MnSnF4 (P-1) by r2SCAN+U (remark: has imaginary modes) → most negative phonon frequency -13 cm⁻¹, highest phonon frequency ω_max 486 cm⁻¹, ωLO,max at Γ 484 cm⁻¹
SmBi2O4Cl (P4/mmm) by HSE06 → ε∞ 4.89, RI 2.21, n_max − n_min 0.154, optical reflectivity at photon energies below Eg 0.142, electronic polarizability volume 18.5 Å³ per formula unit
ullmannite-type IrBiTe, hole carriers by HSE06+SOC → maximum S²σ/τ at 300 K for abs(S) ≥ 100 μV/K 14 ×10¹⁰ W/(m K² s)
β-Ga2O3 by r²SCAN → highest phonon frequency ω_max 803 cm⁻¹, ωLO,max at Γ 790 cm⁻¹, average phonon frequency ⟨ω⟩ 393 cm⁻¹, Debye temperature ΘD based on the mean phonon frequency ⟨ω⟩ 755 K, maximum phonon gap 0 cm⁻¹, zero-point energy 73.2 meV per atom [lab value: Debye temperature 562 K (single crystal, from elastic constants measured by resonant ultrasound spectroscopy)]